{"formula": "Sc₂O", "sg": "Fddd", "xc": "MACE-MPA-0 (machine-learned potential)", "cell volume per atom [Å3/atom]": 15.8}
{"formula": "Ag₂AuTlTiSe₄", "sg": "P4̄2m", "case": "constrained to the Ag₂AuTlTiS₄ lattice", "xc": "PBEsol", "remark": "without LO-TO splitting", "highest-frequency Γ mode without LO–TO splitting [cm-1]": 331}
{"formula": "LiPd₂Si", "sg": "Fm3̄m", "xc": "r2SCAN", "mass per unit volume [g/cm^3]": 7.997, "mean nearest-neighbor separation [Å]": 2.557, "cell length a [Å]": 5.905, "⟨d⟩ from the Pd site to its 8 NNs [Å]": 2.557, "measured": "a = 5.906 Å (Heusler L21, 300 K, powder XRD)"}
{"formula": "HfTa3C4", "sg": "Cmmm", "xc": "r2SCAN", "cell volume per atom [Å3/atom]": 11.4}